First-principles data

crystal, symmetry, case, expt., method, remark, result
Sr2MgMn2As2O2, I4/mmm, -, -, r²SCAN, -, density 5.12 g/cm^3; decomposition energy (negative if stable) -8 meV per atom; cohesive energy of the solid 4.42 eV atom⁻¹
Bi2CuO4 (copper bismuthate), P4/ncc, -, -, r2SCAN+rVV10, -, G-modulus 29 GPa; Young's modulus 76 GPa
2H-BaMnO3, P63/mmc, -, -, PBE, -, calculated Eg^dir 2.06 eV
Hf2Fe3Zn, P63/mmc, -, -, r²SCAN, -, formation enthalpy -0.20 eV atom⁻¹
YNiSi, P-6m2, -, -, r²SCAN, -, cell volume per atom 18.2 Å^3/atom
InHf2NbO8, P1, compare: mixture, -, RPBE against the same mixture, -, energy above the competing-phase mixture (RPBE) 24 meV per atom
Li3FeP2, Pn-3m, -, -, PBE, -, formation enthalpy -0.46 eV atom⁻¹
LiTiF4, I41/a, -, -, r2SCAN+U, -, maximum local moment m_max 0.77 μ_B; spontaneous magnetization 0.20 T; energy by which FM order is favored over the best competing order 1 meV per magnetic atom
Na2(BF4)F, P2/c, -, -, r²SCAN, -, density 2.24 g/cm^3; cohesive energy of the solid 4.58 eV atom⁻¹
CrVO(PO4), C2/c, -, -, PBE, -, total magnetic moment per atom 0.00 μB/atom
BaMg5P4, P-3m1, -, -, r²SCAN, -, total magnetic moment per atom 0.00 μB/atom
(SeOCl2)2(Cl2), P-1, -, -, r2SCAN+D4, -, frequency of the lowest Γ-point optical mode 31 cm-1; highest Γ-point phonon frequency including LO–TO splitting 969 cm-1
LiMnZnSb2, I212121, -, -, r²SCAN, -, cell volume per atom 24.1 Å^3/atom
Sr2SiS4, P21, -, "Sr2SiS4 (P21/m): optical gap 4.35 eV (roughly, the onset of absorption, at an unstated temperature, by diffuse reflectance, on a powder)", HSE06, -, calculated Eg^dir 3.95 eV
NbIn8S, P-3m1, -, -, r²SCAN, -, total magnetic moment per atom 0.00 μB/atom
LaAuSn, P63mc, -, -, r²SCAN, -, cell volume per atom 27.6 Å^3/atom
NaPbI3, R3c, -, -, r2SCAN+rVV10, -, total magnetic moment per atom 0.00 μB/atom
LiZrNF2, R3m, -, -, rev-vdW-DF2, -, formation enthalpy -2.57 eV atom⁻¹
Na2MnSiSe4, I-4, -, -, r²SCAN, -, cell volume per atom 26.5 Å^3/atom
Li3As (lithium arsenide), Fm-3m, -, -, PBE, -, total magnetic moment per atom 0.00 μB/atom
GdMg2Ag4, I4/mmm, -, -, r²SCAN, the magnetic order is undecided, total magnetic moment per atom 1.09 μB/atom
MAX-phase Ta2GaC, -, -, density 13.01 g/cm³ (X-ray diffraction), r²SCAN, -, density 13.00 g/cm^3; decomposition energy (negative if stable) -20 meV per atom; cohesive energy of the solid 7.17 eV atom⁻¹; density of states at the Fermi level 0.38 per eV per atom
ReCo2Be20, Fd-3m, -, -, r²SCAN, -, formation enthalpy -0.13 eV atom⁻¹
Rb2PbF6 (rubidium hexafluoroplumbate), Cmcm, -, -, HSE06, -, calculated bandgap energy 4.49 eV